LaYAl<sub>2</sub>O<sub>6</sub> in R32, rhombohedral | r²SCAN | calculated bandgap 5.28 eV
ordered Al<sub>0.5</sub>In<sub>0.5</sub>P<sub>3</sub>O<sub>9</sub> in P1, triclinic | mBJ | calculated bandgap 7.07 eV
ordered Sc<sub>0.75</sub>Al<sub>0.25</sub>N(11-20) in R-3m, rhombohedral, 4.6 Å thin film | HSE | calculated bandgap 0.93 eV
ScIn<sub>3</sub>O<sub>6</sub> in R3, rhombohedral | HSE | calculated bandgap 3.73 eV
chalcopyrite BeSnAs<sub>2</sub>(1 1 0), 7.9 Å thin film | GGA-PBEsol | calculated bandgap 0.41 eV
ordered Zr<sub>0.5</sub>Ti<sub>0.5</sub>SiO<sub>4</sub> in P1, triclinic | GGA-PBEsol | calculated bandgap 4.17 eV
SnSSe in C2/m, monoclinic | r2SCAN+rVV10 | calculated bandgap 0.96 eV; vs measured: SnSSe (alloy, P-3m1): band gap = 1.59 eV (nanostructure, diffuse reflectance)
α-PbO2-type germanium(IV) oxide(0 0 1), 7.2 Å thin film | GGA-PBE | calculated bandgap 1.99 eV; vs measured: bulk GeO2 (rutile, P42/mnm): band gap = 4.68 eV
CoFe(1 0 0) in C2/m, monoclinic, 12.7 Å thin film | GGA-PBE | calculated bandgap 0.00 eV; vs measured: bulk CoFe (phase not stated): band gap = 0 eV (metallic, no gap)
alpha-GeSe in Pnma | LDA | calculated bandgap 0.60 eV; vs measured: band gap = 1.16 eV (orthorhombic)
Y<sub>2</sub>OTe<sub>2</sub>(11-20) in P-6m2, hexagonal, 8.0 Å thin film | r²SCAN | calculated bandgap 1.20 eV
trilithium antimonide(11-20) in P6<sub>3</sub>/mmc, hexagonal, 6.8 Å thin film | HSE06@PBE | calculated bandgap 1.38 eV; vs measured: Li3Sb (hexagonal, P63/mmc): band gap = 1.0 eV (n-type photocathode)
InGaPAs in P3m1, (11-20) surface, 6.2 Å film | PBE+D3 | calculated bandgap 1.08 eV
InGaSe2 in P3m1, sheet, 1 layer | HSE | calculated bandgap 2.51 eV
ordered Hf<sub>0.5</sub>Zr<sub>0.5</sub>SSe in Cm, monoclinic, two-dimensional crystal, 3L | HSE06@PBE | calculated bandgap 1.32 eV
AlBNSb(11-20) in P3m1, trigonal, 5.1 Å thin film | r2SCAN+rVV10 | calculated bandgap 0.28 eV
LuIn<sub>3</sub> in Pm-3m, cubic | BLYP | calculated bandgap 0.00 eV; vs measured: band gap = 0 eV (AuCu3 type, a metal, no gap)
ScIn<sub>2</sub>GaO<sub>6</sub> in R3, rhombohedral | GW (G0W0@PBEsol) | calculated bandgap 3.78 eV
ordered AlAs<sub>0.5</sub>Sb<sub>0.5</sub>(11-20) in R3m, rhombohedral, 6.3 Å thin film | GGA-PBEsol (remark: doubtful: the gap is so narrow that the bands may be crossed or inverted) | calculated bandgap 0.08 eV
tetragonal bismuth(III) oxychloride in P4/nmm, tetragonal | HSE06@PBE | calculated bandgap 3.63 eV; vs measured: band gap = 3.4 eV
ordered Sn<sub>0.2</sub>Ge<sub>0.8</sub>S<sub>0.2</sub>Te<sub>0.8</sub>(11-20) in R3m, rhombohedral, 8.4 Å thin film | HSE | calculated bandgap 1.09 eV
zinc-blende Si<sub>0.5</sub>Ge<sub>0.5</sub> | HSE | calculated bandgap 1.15 eV; vs measured: Si0.5Ge0.5 (alloy, amorphous): optical gap = 1.45 eV (film, hydrogenated a-Si,Ge:H, about 50 at.% Ge, glow discharge, Tauc plot)
monoclinic diarsenic triselenide, two-dimensional crystal, 2L | r2SCAN+rVV10 | calculated bandgap 1.82 eV; vs measured: bulk As2Se3 (P21/c): band gap = 2.1 eV (crystalline)
scandium sesquioxide(0001) in R-3c, rhombohedral, 7.2 Å thin film | r²SCAN | calculated bandgap 5.41 eV; vs measured: bulk Sc2O3 (Ia-3): band gap = 5.9 eV (single crystal)
ordered Al<sub>0.125</sub>In<sub>0.625</sub>Ga<sub>0.25</sub>Te<sub>0.375</sub>Se<sub>0.625</sub> in Pm, monoclinic | PBE0@PBE | calculated bandgap 1.66 eV
VSnS<sub>2</sub>Se<sub>2</sub> in C2/m, monoclinic, two-dimensional crystal, 2L | LDA | calculated bandgap 0.00 eV
CuSnO<sub>2</sub> in P4mm, tetragonal, two-dimensional crystal, thickness 1 layer | PBE+D3(BJ) | calculated bandgap 0.00 eV
Ti2NbAl3 in P-3m1, (10-10) surface, 15.6 Å film | LDA | calculated bandgap 0.00 eV
magnesium monoxide, slab cut parallel to the (110) plane, ≈7 Å thick, Mg → Zn substitution at the outermost Mg sites | RPBE | calculated bandgap 0.83 eV
ordered Sn<sub>0.75</sub>Ge<sub>0.25</sub>Se in Pm-3m, cubic | HSE | calculated bandgap 0.00 eV
In<sub>5</sub>GaSe<sub>3</sub>Te<sub>2</sub>S, two-dimensional crystal | revPBE | calculated bandgap 1.80 eV
α-quartz silicon(IV) oxide in P3<sub>2</sub>21, trigonal | PW91 | calculated bandgap 5.92 eV; vs measured: band gap = 8.9 eV (hexagonal, direct)